Simulation summary

At the HISS+SOC level, TlSe-type In0.5Ga0.5Se (at p = 2 GPa) shows a volume of 24.5 Å^3/atom.

According to r2SCAN+rVV10, C28H22O2S4 in P21/c has a volume of 10.5 Å^3/atom. Experiment gives C28H22O2S4 (P21/c) a volume of 10.96 Å³/atom (173 K, diffraction).

According to HSE06 hybrid DFT, FeCo4Pt6Cu in Pmm2, no. 25 (remark: doubtful: the cell isn't fully relaxed) has a volume of 14.1 Å^3/atom.

At the r2SCAN+SOC level, PtSe2 in Pnnm, no. 58 shows a volume of 21.0 Å^3/atom. As measured, PtSe2 (P-3m1) has a volume of 20.18 Å³/atom (diffraction).

According to SevenNet-0 (machine-learned potential), CsLaSi2O6 in P4/mmm, no. 123 has a volume of 10.9 Å^3/atom.

According to MACE-MPA-0 (machine-learned potential), Ce2O2Cl5 in Cmmm has a volume of 28.5 Å^3/atom.

At the WC level, Na2AgF3 in P-3m1, no. 164 shows a volume of 13.2 Å^3/atom.

At the vdW-DF-cx level, In2NP in R3m shows a volume of 20.7 Å^3/atom.

According to rev-vdW-DF2, ordered Ti0.75Zr0.25S0.75Se1.25 in Cm, no. 8 (at p = 2 GPa) has a volume of 20.4 Å^3/atom.

According to r2SCAN meta-GGA, RuCu3Ga5 in I-4m2 (at 5 GPa) has a volume of 14.9 Å^3/atom.

According to PET-OMat-S (machine-learned potential), Na2NbBr4I2 in I4/mmm has a volume of 35.1 Å^3/atom.

According to GGA-PBEsol, BaCdTiSe4 in P21/m, no. 11 (+2% isotropic strain within the (100) plane) has a volume of 28.2 Å^3/atom.

At the MACE-MPA-0 (machine-learned potential) level, ZnGa3 in P4/mmm, no. 123 (under uniaxial strain of +1% in the [110] direction) (remark: doubtful: it relaxed to a cell whose proportions differ from the given one's by over 8%) shows a volume of 18.0 Å^3/atom.

At the GGA-PBEsol level, Ti3Cr3C4 in P3m1, no. 156 shows a volume of 10.7 Å^3/atom.

At the GGA-PBEsol level, ordered Cd0.25Zn0.75Se in P-4m2, no. 115 shows a volume of 23.8 Å^3/atom.

According to GGA-PBEsol, In2Al6As6BiSb in Cm, no. 8 has a volume of 26.0 Å^3/atom.

At the r2SCAN meta-GGA level, Li6UO6 in R-3m, no. 166 shows a volume of 11.4 Å^3/atom. Experimentally, it has a volume of 11.35 Å³/atom (diffraction).

At the MACE-MPA-0 (machine-learned potential) level, HgCd2S2Se in P3m1 shows a volume of 27.9 Å^3/atom.

According to GGA-PBEsol, Ni4Cu3Zn in I4/mmm, no. 139 (-1.6% isotropic strain within the (100) plane) has a volume of 10.8 Å^3/atom.

According to HSE06 hybrid DFT, Mg3Hg4Se2Te5 in R3m has a volume of 32.5 Å^3/atom.

According to GGA-PBEsol, B3Al4As6Bi in Imm2, no. 44 has a volume of 19.6 Å^3/atom.

According to r2SCAN meta-GGA, post-perovskite MgGeO3 in Cmcm (+1% biaxial strain in the (001) plane) has a volume of 9.2 Å^3/atom. Experimentally, unstrained MgGeO3 (C2/c) has a volume of 10.88 Å³/atom (293 K, diffraction).

According to HSE06+D3(BJ), C8H6I4 in P-1, no. 2 (at p = 1.5 GPa) has a volume of 14.8 Å^3/atom.

According to GGA-PBEsol, orthorhombic Ni4B3 (at p = 3 GPa) has a volume of 8.1 Å^3/atom. Experiment gives Ni4B3 (Pnma) at ambient pressure a volume of 8.36 Å³/atom (diffraction).

At the GGA-PBEsol level, TaTi3P2 in I4mm, no. 107 shows a volume of 14.4 Å^3/atom.

At the GGA-PBEsol level, TaCr2Ga in P4/mmm, no. 123 shows a volume of 13.7 Å^3/atom.

At the SOGGA11 level, CrOs3Al2 in Cmmm (remark: doubtful) shows a volume of 13.6 Å^3/atom.

According to r2SCAN meta-GGA, α-Co in P63/mmc, no. 194 has a volume of 10.6 Å^3/atom. As measured, it has a volume of 11.07 Å³/atom (diffraction).

At the GGA-PBEsol level, NbNiCo2 in P4/mmm, no. 123 shows a volume of 11.6 Å^3/atom.

According to r2SCAN meta-GGA, Y2Co6Al3B in P-6m2, no. 187 (under uniaxial strain of -2% in the [0001] direction) (remark: doubtful) has a volume of 13.7 Å^3/atom.

At the r2SCAN meta-GGA level, ordered Sn2SiTe0.5Se0.5 in P-6m2, no. 187 shows a volume of 25.0 Å^3/atom.

At the r2SCAN meta-GGA level, AuSn4 in I41/a, no. 88 shows a volume of 26.2 Å^3/atom. Experimentally, AuSn4 (Aea2) has a volume of 24.84 Å³/atom (diffraction).